DFT results

Q: What does SCAN give for NaAg3TiSe4 (P-43m, #215)?
A: The cell volume per atom is 26.5 Å3/atom.

Task: estimate the TASK result for Ga2AlBSb4 (P-42m, #111).
Answer: direction-averaged hole mass m_h (harmonic mean) 0.122 m_e

Task: estimate the PBEsol+U result for EuFeGe3 (I4mm).
Answer: calculated band gap E_g 0.00 eV

Q: What does DFT-LDA give for RbAgH2I4 (I222)?
A: The cell volume per atom is 30.5 Å3/atom.

Task: estimate the GGA-PBEsol result for YCo2NiB (P4/mmm, #123).
Answer: min. optical phonon freq. at Γ (imag. as negative) 78.77 1/cm

Task: estimate the GGA-PBEsol result for SrMgZrPt2 (I-4m2, #119).
Answer: bulk modulus K 92 GPa

Task: estimate the MGGAC result for PbTiF6 (Fm-3m, #225) (under uniaxial strain of -1.5% in the [001] direction).
Answer: calculated band gap E_g 4.01 eV

Q: What does HSE give for Ta6CSb (R-3, #148)?
A: The calculated band gap E_g is 0.00 eV.

Task: estimate the EAM (force field) result for B11 TiAg (remark: without LO-TO splitting).
Answer: highest-frequency Γ mode without LO–TO splitting 258 1/cm

Q: What does WC give for Mg2CdHgTe4 (P3m1)?
A: The cell volume per atom is 34.6 Å3/atom.

Q: What does MACE-MPA-0 (machine-learned potential) give for Ni3Si2 (R-3m)?
A: The min. optical phonon freq. at Γ (imag. as negative) is 65.75 1/cm.

Q: What does GGA-PBEsol give for W2Pt3 (I4/mmm)?
A: The E_form is -0.27 eV atom⁻¹.

Q: What does MACE-MPA-0 (machine-learned potential) give for CrTiSi2C4 (P3m1)?
A: The polycrystalline shear modulus in the Voigt-Reuss-Hill approximation is 78.68 GPa, the E_VRH is 202.0 GPa, the elastic tensor component C11 is 286.6 GPa, the elastic tensor component C12 is 102.0 GPa, the elastic tensor component C13 is 81.22 GPa and the elastic tensor component C33 is 296.7 GPa.

Q: What does HSE give for Hf3Al4B2 (R32)?
A: The E_form is -0.27 eV atom⁻¹.

Task: estimate the r2SCAN+SOC result for C15 TaV2.
Answer: cell volume per atom 14.9 Å3/atom
Measurements on it find a volume of 15.29 Å³/atom (diffraction).

Q: What does PET-MAD-S 1.6 (machine-learned potential) give for MgAl2B2O7 (R32, #155)?
A: The polycrystalline shear modulus in the Voigt-Reuss-Hill approximation is 45.83 GPa, the E_VRH is 121.7 GPa, the elastic tensor component C11 is 256.6 GPa, the elastic tensor component C12 is 72.54 GPa, the elastic tensor component C13 is 46.46 GPa and the elastic tensor component C33 is 223.6 GPa.

Task: estimate the HSE result for ScPd5P (P4/mmm).
Answer: D(E) averaged from about 0.2 eV below to about 0.2 eV above E_F 0.184 states/eV per atom

Q: What does optB88-vdW give for nickel(III) fluoride (Pm-3m, #221) (at the lattice parameters of TiF3) (remark: doubtful)?
A: The D(E) averaged from about 0.2 eV below to about 0.2 eV above E_F is 1.497 states/eV per atom and the largest single-site spin moment (m_max) is 1.197 μ_B.

Q: What does GGA-PBEsol give for HfGe5N8 (F-43m, #216)?
A: The bulk modulus K is 223 GPa.

Q: What does r2SCAN+rVV10 give for GaSb3Se4Te2 (R3m)?
A: The cell volume per atom is 27.4 Å3/atom.

Task: estimate the GGA-PBEsol result for Cr2Pt (Fd-3m).
Answer: E_form -0.06 eV atom⁻¹

Q: What does DFT-LDA give for wurtzite cadmium(II) sulfide?
A: The calculated minimum direct energy gap is 1.029 eV.
Experimentally, CdS (P63mc) has a band gap of 2.42 eV.

Task: estimate the HISS result for Ga2GeS (I-42d).
Answer: cell volume per atom 21.8 Å3/atom

Q: What does DFT-LDA give for Ba3La (P4/mmm)?
A: The E_form is 0.13 eV atom⁻¹.

Task: estimate the HSE result for Ca2MgTe3 (P-3m1, #164).
Answer: calculated minimum direct energy gap 3.204 eV

Q: What does BEEF-vdW give for Cu2ZnGeTe4 (I-4, #82) (under biaxial strain of +1% in the (110) plane)?
A: The energy relative to the unstrained structure is 1.394 meV/atom and the average in-plane normal stress (+ tensile, − compressive) is 0.807 GPa.

Task: estimate the GGA-PBEsol result for ZrV2C2 (Immm, #71) (at the lattice parameters of ZrTa2C2).
Answer: bulk resistivity at room temperature 25.9 micro-ohm cm

Task: estimate the GGA-PBEsol result for half-Heusler TaIrGe (+2% biaxial (110) strain at constant perpendicular cell length).
Answer: energy relative to the unstrained structure 20.54 meV/atom and average in-plane normal stress (+ tensile, − compressive) 8.886 GPa

Task: estimate the HISS result for B20 PtAl (P213).
Answer: cell volume per atom 14.3 Å3/atom

Q: What does r²SCAN give for LuNa2GaS4 (I-4, #82) (remark: without LO-TO splitting)?
A: The highest-frequency Γ mode without LO–TO splitting is 355 1/cm.

Q: What does SevenNet-l3i5 (machine-learned potential) give for LuRu3B (Pm-3m, #221)?
A: The bulk modulus K is 192 GPa.

Q: What does r²SCAN give for Sc4HfCd (P4/mmm, #123)?
A: The E_form is -0.07 eV atom⁻¹.